Simulation summary

monoclinic Fe4S3 (P21/m)
functional: r²SCAN+rVV10
magnetic moment per atom: 0.00 μB per atom

orthorhombic Cr3Fe3Ge2C (Amm2)
functional: r2SCAN
computed bandgap energy: 0.00 eV

tetragonal Rb2GeF6 (P42/mnm)
functional: r2SCAN
formation energy per atom: -2.95 eV per atom

colquiriite-type LiCaFeF6
functional: HSE06
V/N: 12.5 Å³ per atom

tetragonal MgHg4Zn3S8 (P-4), light: 638, lifetime: 1, gap: HSE06, bands: semilocal
functional: HSE06, with r²SCAN's spin-orbit correction
computed band gap Eg in the photovoltaic cell: 1.80 eV

orthorhombic SiO (Pnma)
functional: r²SCAN+rVV10
V/N: 15.6 Å³ per atom

Zn2ZrGeN4 (Pc)
functional: r2SCAN
magnetic moment per atom: 0.00 μB per atom

hexagonal GaF3 (P6322)
functional: r²SCAN+U
formation energy per atom: -2.90 eV per atom
measured: GaF3 (R-3c): formation enthalpy = -1174.9 kJ/mol (298.15 K)

enargite-type Cu3PS4
functional: r2SCAN
formation energy per atom: -0.37 eV per atom

ZrFe3Si2 (P6/mmm)
functional: r2SCAN
formation energy per atom: -0.48 eV per atom

orthorhombic MnCo (Imma), (0 1 3) surface
functional: r2SCAN
surface formation energy: 2.02 J/m^2

GeSiSe4 (P21/c)
functional: r²SCAN+rVV10
V/N: 26.8 Å³ per atom

Zn2N (P-3m1)
functional: r2SCAN
theoretical density: 6.30 g/cm^3
decomposition energy (negative if stable): 38 meV/atom
cohesive energy Ec: 2.56 eV per atom
DOS at the Fermi level: 0.07 per eV per atom

MnPt2B (R3m)
functional: r2SCAN
G: 50 GPa
Young modulus: 138 GPa

tetragonal Nb2RuRh4Pt (I4/mmm)
functional: r2SCAN
relative mass increase Δm/m0 for the first S uptake step: 1.8 %

orthorhombic K2NiAs2 (Cmcm)
functional: r2SCAN
V/N: 26.3 Å³ per atom
measured: volume = 26.32 Å³/atom (diffraction)

La4Co5Ru (C2/m)
functional: PBEsol
magnetic moment per atom: 0.00 μB per atom

LaYTa2O8 (C2)
functional: evGW0
computed bandgap energy: 6.57 eV

Li4CoFeS4 (P-42m)
functional: r2SCAN
formation energy per atom: -1.01 eV per atom

triclinic GeV2S7 (P-1)
functional: r²SCAN+rVV10
remark: the magnetic order is undecided
magnetic moment per atom: 0.00 μB per atom

rhombohedral Al2TaO5 (R-3m)
functional: r2SCAN
V/N: 11.8 Å³ per atom

monoclinic Sr4Sb2O9 (P21/c)
functional: r2SCAN
K0: 116 GPa

tetragonal Zn2Ga3Ge5 (P-42m)
functional: r2SCAN
theoretical density: 5.61 g/cm^3
decomposition energy (negative if stable): 142 meV/atom
cohesive energy Ec: 2.94 eV per atom
DOS at the Fermi level: 0.24 per eV per atom

BaLa3Y2ScHfO12 (P21), (114) surface
functional: r2SCAN
surface formation energy: 1.22 J/m^2